First-principles data

InGa₂P₂As(100) slab (Imm2, No. 44), 8.1 Å thick | HSE06@PBE | VBM depth below vacuum 5.52 eV
CoFe (P-6m2), (11-20) surface, 8.6 Å film | MEAM (force field) | surface energy 2.30 J/m2
silver copper chloride AgCuCl₂ (P3m1, No. 156) | GGA-PBE | volume per atom 23.3 Å³ per atom
B1 calcium sulfide, neutral Ca vacancy, 32-atom host supercell | GGA-PBE (remark: doubtful: the moment doesn't fit the electron count, so bands are partly filled on this k-mesh) | net spin magnetic moment per cell 1.246 μB | largest atomic spin magnetic moment 0.088 μB
K2GeF6 (P-3m1) | GGA-PBEsol | volume per atom 14.1 Å³ per atom; vs experimental value: volume = 14.13 Å³/atom (diffraction)
α-boron (R3̄m, No. 166), neutral lattice vacancy (7-fold site), 48-atom cell, chemical potentials of the pure elements | PET-OMAD-S (machine-learned potential) | E_f 3.01 eV
ordered Hf₀.₅Zr₀.₅O₂ (Cmmm, No. 65) | PBE0@PBE | calculated bandgap 6.42 eV
magnesium cadmium zinc oxide MgCdZnO₃ (Cm, No. 8), (010) slab, 8.3 Å thick | GGA-PBE (remark: doubtful: it includes the strain energy of another functional's geometry) | surface energy 0.99 J/m2
W₂Mo₂Ge₃Si₅ (Pm, No. 6), neutral Ge-on-Mo antisite (next to 3 Ge and 7 Si), 24-atom host supercell | r²SCAN | average outward displacement of the defect's nearest neighbors 0.063 Å | maximum change in position of a host atom 0.178 Å
ordered Ga₀.₅In₀.₅N(101̄0) slab (R3̄m, No. 166), 4.5 Å thick | GGA-PBE | work function 4.95 eV
cubic boron arsenide, neutral As vacancy, 32-atom simulation cell, As-rich chemical potentials | r²SCAN | E_f 5.91 eV
HfSnSSe₃ (P3m1, No. 156), neutral Se-on-Sn antisite, 24-atom cell, chemical potentials of the pure elements | MACE-MPA-0+D3(BJ) (machine-learned potential) | E_f 1.91 eV
Bi₂Sb₄Te₉ (C2/m, No. 12), freestanding sheet, 1L | PBE+D3(BJ) | VBM depth below vacuum 4.97 eV
NbWS2Te2 (P3m1) | PBE+D3(BJ) | heat of formation -0.61 eV per atom
ordered Ta₀.₅Nb₀.₅Ru(110) slab (P4/mmm, No. 123), 4.3 Å thick | GGA-PBE | work function 4.34 eV
zirconium carbide Zr₃C₂ (R3̄c, No. 167) | r²SCAN | heat of formation -0.77 eV per atom
Mn-Pd-Li compound MnPd₂Li (Fm3̄m, No. 225), neutral Li vacancy, 32-atom host supercell | GGA-PBEsol | electronic density of states near the Fermi level (within about 0.4 eV) 0.337 states/eV per atom | spin polarization near the Fermi level -4.47 % | largest atomic spin magnetic moment 3.777 μB
strontium hydride bromide (P4/nmm, No. 129) | PET-OMAD-S (machine-learned potential) | volume per atom 20.8 Å³ per atom; vs experimental value: volume = 21.99 Å³/atom (diffraction)
Nb₂VCN₂(001) slab (I4/mmm, No. 139), 20.0 Å thick | GGA-PBE | electronic density of states near the Fermi level (within about 0.2 eV) 0.547 states/eV per atom
Cd₃SeTe₂(112̄0) slab (P3m1, No. 156), 9.2 Å thick | revPBE+D3 (remark: doubtful: it includes the strain energy of another functional's geometry) | surface energy 0.39 J/m2
Ti2AlC MAX phase (P63/mmc), (11-20) surface, 4.6 Å film | GGA-PBEsol | surface energy 2.67 J/m2
CaBi2 (Cmcm), (001) surface, 6.8 Å film | r²SCAN | avg. NN distance rNN 3.237 Å | vertical distance between the film's topmost and bottommost nuclei 4.781 Å | minimum distance between any two atoms 3.036 Å
Ca₄ClF₇ (P4̄3m, No. 215) | GGA-PBEsol | mean electronic dielectric constant ε∞ 2.468 | static refractive index n(0) averaged over directions 1.571 | ne − no 0.000
tetragonal strontium stannate | rigid-ion Morse (force field) | volume per atom 13.4 Å³ per atom; vs experimental value: SrSnO3 (Pnma): volume = 13.07 Å³/atom (diffraction)
HfTi2N3 (Immm), C substituting for N (site 1 of 2), 6.67% C | GGA-PBE | electronic density of states near the Fermi level (within about 0.4 eV) 0.407 states/eV per atom
barium calcium tin oxide BaCaSn₂O₆ (Fm3̄m, No. 225) | GGA-PBEsol | electron effective mass m* 0.19 mₑ
Ni (Fm-3m), (001) surface, 5.3 Å film | vdW-DF-cx | calculated bandgap 0.00 eV; vs experimental value: bulk Ni (Fm-3m): band gap = 0 eV (a metal, no gap)
Si₂CGe (R3m, No. 160) | MACE-MPA-0 (machine-learned potential) | volume per atom 14.8 Å³ per atom
ordered Si₂.₅Ge₀.₅C₂ (Cm, No. 8), B substituting for Si (site 3 of 5), site fraction 1/15 | GGA-PBEsol | electronic density of states near the Fermi level (within about 0.4 eV) 0.068 states/eV per atom
stishovite (silica), (100) slab, 18.9 Å thick | GGA-PBEsol | avg. NN distance rNN 1.760 Å | vertical distance between the film's topmost and bottommost nuclei 18.66 Å | minimum distance between any two atoms 1.701 Å
LiCo3Fe3Si2Ge2 (R3m) | rSCAN | net magnetization 0.67 Bohr magnetons per atom
Al-Pb compound AlPb (C2/m, No. 12), (100) slab, 21.1 Å thick | BLYP | electronic density of states near the Fermi level (within about 0.2 eV) 0.467 states/eV per atom